DFT results

Formula	Symmetry	Case	Method	Remark	Result	observed
TaNbO5	C2/m	-3.6% uniaxial strain along [010], other dimensions held	AM05	-	computed band gap 2.08 eV	-
Na3As	P63/mmc	on the lattice of Na3Sb	DFT-LDA	without LO-TO splitting	highest zone-center phonon 176 cm-1	-
Sn2Pt2SSe7	P3m1	-	rev-vdW-DF2	-	density of states within about 0.4 eV of the Fermi level 0.175 states/eV per atom	-
InScY6N8	C2/m	+1.5% axial strain in the [001] direction	DFT (PBE)	-	longest distance from Y to its first shell of neighbours 2.477 Å; mean transverse strain -0.318 %	-
GaMn2P3	P-6m2	under 9 GPa	DFT (PBEsol)	-	lattice constant a 3.560 Å; lattice constant c 7.018 Å; density 5.876 g/cm³; mean distance to the nearest neighbour 2.237 Å; mean distance from the Ga site to its 8 nearest neighbours 2.520 Å	-
TaWCo3Cu	R3m	-0.5% biaxial strain in the (0001) plane	DFT (PBEsol)	-	density of states within about 0.2 eV of the Fermi level 1.298 states/eV per atom	-
NiPtK4	R-3m	+1% axial strain in the [1-100] direction	DFT (PBEsol)	-	magnetic moment 0.00 μB/atom	-
CaIn	Pm-3m	-	r2SCAN meta-GGA	-	lattice constant a 3.847 Å; density 4.517 g/cm³; mean distance to the nearest neighbour 3.332 Å; shortest distance from In to its first shell of neighbours 3.332 Å; longest distance from In to its first shell of neighbours 3.332 Å	a = 3.856 Å (CsCl type)
Bi8AuSb	C222	-	DFT (PBE)	-	density 10.21 g/cm³; mean distance to the nearest neighbour 3.077 Å; lattice constant a 6.868 Å; lattice constant b 13.40 Å; lattice constant c 7.034 Å; mean distance from the Bi site to its 6 nearest neighbours 3.295 Å	-
BaCaSn2O6	Pm	-	DFT-LDA	-	volume 13.4 Å³/atom	-
AuAg3Cl4	P-43m	-	DFT (PBE)	-	hole mass (harmonic mean over directions) 0.750 m_e	-
Ca2AsCl	P3m1	(0001) plane strained biaxially by +1.5%	DFT (PBEsol)	-	lowest optical phonon at the zone centre (negative if imaginary) 87.93 cm⁻¹; mean electronic relative permittivity 5.125	-
Ba2TaSnO6	P4/mmm	+1.5% biaxial strain in the (001) plane	SevenNet-0 (machine-learned potential)	-	energy relative to the unstrained cell 5.779 meV/atom; mean in-plane stress, positive in tension 4.095 GPa	-
tetragonal BaTiO3	P4mm	+0.8% biaxial strain in the (100) plane	PET-OMAD-S (machine-learned potential)	-	energy relative to the unstrained cell 1.039 meV/atom; mean in-plane stress, positive in tension 1.635 GPa	-
Pb2CGe	R3m	-	SCAN	doubtful	mean Fermi velocity 8.526 10⁵ m/s	-
ZnSn5O6	Pmm2	+1% axial strain in the [010] direction	PBE+D3(BJ)	doubtful: the gap is so narrow that the bands may be inverted	hole mass (harmonic mean over directions) 0.985 m_e	-
CaCu5-type LaNi5	P6/mmm	at 4 GPa	DFT-LDA	-	density of states within about 0.2 eV of the Fermi level 1.160 states/eV per atom; largest spin moment on one atom 0.000 μB	-
AlGaCu2O4	P-3m1	(0001) plane strained biaxially by +2%	PBE0	-	computed smallest direct gap 4.715 eV	-
Al3GaAsSb3	Cm	(100) plane strained biaxially by +2%	HSE06@PBE	-	computed band gap 0.68 eV	-
hexagonal Na3Sb	-	-	CHGNet 0.3.0 (machine-learned potential)	-	volume 30.4 Å³/atom	volume 29.48 Å³/atom (diffraction)
Co4Mo3W	P-6m2	-	MACE-MPA-0 (machine-learned potential)	-	shear modulus (Hill average) 50.82 GPa; Young's modulus (Hill average) 142.6 GPa; elastic constant C11 329.3 GPa; elastic constant C12 261.8 GPa; elastic constant C13 160.4 GPa; elastic constant C33 380.1 GPa	-
ReMo3S7Se	P3m1	(0001) plane strained biaxially by +2%	PBE+D3(BJ)	-	magnetic moment 0.04 μB/atom	-
Cr2S3	R-3	-	DFT-LDA	-	volume 15.1 Å³/atom	-
Pb7S6Se	C2/m	+2% axial strain in the [001] direction	r2SCAN meta-GGA	-	longest distance from Pb to its first shell of neighbours 3.066 Å; mean transverse strain -0.668 %	-
Zr2Au2In	P4/mbm	-	DFT (PBEsol)	-	volume 20.1 Å³/atom	-
Ga2InLuO6	R3	(0001) plane strained biaxially by +0.8%	DFT (PBEsol)	-	volume 11.4 Å³/atom	-
L12 LaSn3	Pm-3m	+1.5% uniaxial strain along [001]	DFT-LDA	-	lowest optical phonon at the zone centre (negative if imaginary) 46.92 cm⁻¹	-
Re2GaCsO6	P4/mmm	sheared by +3.38% between the [100] and [001] axes	DFT (PBEsol)	-	computed band gap 0.00 eV	-
rutile SnO2	P42/mnm	-	r2SCAN meta-GGA	-	volume 12.1 Å³/atom	volume 11.91 Å³/atom (diffraction)
Ag5Zn3	Pm	-	SevenNet-0 (machine-learned potential)	-	volume 16.9 Å³/atom	-
In2Zn3S6	P3m1	+2.25% axial strain in the [1-100] direction	rev-vdW-DF2	-	volume 21.9 Å³/atom	unstrained In2Zn3S6 (P3m1): volume 22.29 Å³/atom (diffraction)
Ta4VN5	P-6m2	-	DFT (PBEsol)	-	formation energy -1.34 eV/atom	-